Calculated properties

| compound | space group | case | method | remark | result | experiment |
|---|---|---|---|---|---|---|
| OsCoTaMg(331) surface | F-43m | - | r2SCAN meta-GGA | - | surface energy γ 2.5 J m-2 | - |
| W<sub>2</sub>VO<sub>6</sub> | P4<sub>2</sub>/mnm | - | r2SCAN meta-GGA | - | formation energy from the elements -2.3 eV per atom | - |
| HfBaNaSbO<sub>6</sub> | P4/nmm | - | HSE06 hybrid DFT | - | average volume per atom 13 Å3/atom | - |
| GaBrCl<sub>2</sub> | Fddd | - | r2SCAN+rVV10 | - | m*<sub>DOS</sub>,e 2.88 m0; hole DOS mass 2.42 m0; minimum energy separation to the next conduction band for states near the CBM 0.00 eV; effective electron mass m<sub>n</sub>* in the direction of lowest mass 0.95 m0; m*<sub>e</sub> along the heaviest axis 5.86 m0; abs(E<sub>c</sub>↑ − E<sub>c</sub>↓) 0.00 eV | - |
| NiNbO3 | P-1 | - | r2SCAN+rVV10 | - | maximum on-site magnetic moment 1.58 μB; saturation magnetization 0.00 T; min(E<sub>non</sub>-FM) − E<sub>FM</sub> -18 meV per magnetic atom | - |
| RuCd<sub>2</sub>Cl<sub>6</sub> | Pnnm | - | HSE06 hybrid DFT | - | computed minimum direct energy gap 2.57 eV | - |
| CuCdBeGaTe4 | I-4 | - | r2SCAN meta-GGA | - | average volume per atom 28 Å3/atom | - |
| TaAlKO<sub>3</sub>F<sub>3</sub> | I2<sub>1</sub>2<sub>1</sub>2<sub>1</sub> | - | HSE06 hybrid DFT | - | computed minimum direct energy gap 6.14 eV | - |
| Zr<sub>3</sub>CoCsSiS<sub>3</sub> | R-3m | - | r2SCAN meta-GGA | - | specific surface energy of the easiest face in its most favourable termination 0.32 J m-2; WF of the most easily formed facet in its most stable termination 1.94 eV | - |
| MgK<sub>2</sub>SiS<sub>4</sub> | P4<sub>2</sub>/mcm | - | r2SCAN+rVV10 | - | net magnetization 0.0 μB/atom | - |
| CaSn(BO3)2 | R-3 | - | r2SCAN meta-GGA | - | formation energy from the elements -2.6 eV per atom | - |
| LaPt2Si | I41/amd | (118) surface | r2SCAN meta-GGA | - | surface energy γ 1.2 J m-2 | - |
| In3AlO6 | R-3 | pH: 7 | a Pourbaix diagram (r2SCAN, with tabulated energies of ions and oxides) | - | ΔG<sub>pbx</sub> (pH 7, 1.23 V) 0.06 eV per atom; dissolved plus gaseous atom fraction on an O- and H-free basis (pH = 7, E = 1.23 V) 0.00 %; PBR based on oxygen-containing solid products (pH 7, 1.23 V) 2.0 | - |
| TaIrO<sub>4</sub> | P-42<sub>1</sub>m | - | HSE06 hybrid DFT | - | computed minimum direct energy gap 2.74 eV; computed SOC-corrected band gap 2.40 eV | - |
| Ba<sub>4</sub>Sb<sub>2</sub>O | Cmcm | - | SCAN | - | computed minimum direct energy gap 0.94 eV | - |
| PdBi<sub>2</sub>O<sub>4</sub> | P4/ncc | - | HSE06 hybrid DFT | - | formation energy from the elements -1.0 eV per atom | - |
| Tm3Bi13O24 | P1 | (01-1) surface | r2SCAN meta-GGA | perhaps lowered by a distortion | surface energy γ 0.4 J m-2 | - |
| Fe<sub>2</sub>SiB<sub>2</sub> | P4/mbm | - | r2SCAN meta-GGA | - | bulk modulus 254 GPa | - |
| Nb<sub>5</sub>S<sub>8</sub> | C2/m | - | r2SCAN+rVV10 | - | shear elastic modulus 39 GPa; Young's modulus 97 GPa | - |
| ZnCdCa<sub>3</sub>As<sub>2</sub>Se<sub>2</sub> | R3m | - | HSE06 hybrid DFT | - | computed bandgap 1.5 eV | - |
| CsHfON | I212121 | - | r2SCAN meta-GGA | - | theoretical density 6.44 g/cm3; formation energy ΔE<sub>cp</sub> relative to the most competing phases 55 meV atom⁻¹; atomisation energy per atom 5.70 eV per atom | - |
| alpha-silver orthovanadate | - | - | r2SCAN meta-GGA | - | average volume per atom 14 Å3/atom | volume = 14.58 Å³/atom (100 K, diffraction) |
| TiPdSrBaO<sub>6</sub> | F-43m | - | r2SCAN meta-GGA | - | bulk modulus 175 GPa | - |
| Ga<sub>4</sub>Ni<sub>3</sub> | R-3m | - | r2SCAN meta-GGA | - | bulk modulus 149 GPa | - |
| LaK<sub>3</sub>F<sub>6</sub> | P2<sub>1</sub>/c | - | HSE06 hybrid DFT | - | computed bandgap 8.4 eV | - |
| ordered K<sub>0.5</sub>Na<sub>0.5</sub>LaVO<sub>4</sub> | P4mm | - | HSE06 hybrid DFT | - | computed bandgap 2.9 eV | - |
| Y<sub>4</sub>Lu<sub>6</sub>Te<sub>15</sub> | C2/m | - | HSE06 hybrid DFT | - | computed minimum direct energy gap 1.79 eV; computed SOC-corrected band gap 0.90 eV | - |
| Hf<sub>15</sub>N<sub>16</sub> | Im-3m | - | r2SCAN+rVV10 | - | theoretical density 13.21 g/cm3; formation energy ΔE<sub>cp</sub> relative to the most competing phases 26 meV atom⁻¹; atomisation energy per atom 7.68 eV per atom; DOS at the Fermi level 0.26 per eV per atom | - |
| Ni5Pt4 | C2/m | - | r2SCAN meta-GGA | the magnetic order is undecided | maximum on-site magnetic moment 1.06 μB; saturation magnetization 0.58 T; magnitude of the spin polarisation of the Fermi-level density of states 59 %; min(E<sub>non</sub>-FM) − E<sub>FM</sub> 2.9 meV per magnetic atom | - |
| GdSb<sub>17</sub>As<sub>6</sub>TeS<sub>35</sub> | P1 | - | r2SCAN+rVV10 | - | average volume per atom 25 Å3/atom | - |
| CaRuO4 | Pbcn | - | HSE06 hybrid DFT | - | computed minimum direct energy gap 2.18 eV | - |
| RuHg<sub>10</sub>PbSe<sub>4</sub>S<sub>8</sub>(10-3) surface | P1 | - | r2SCAN+rVV10 | may be polar | surface energy γ 0.4 J m-2 | - |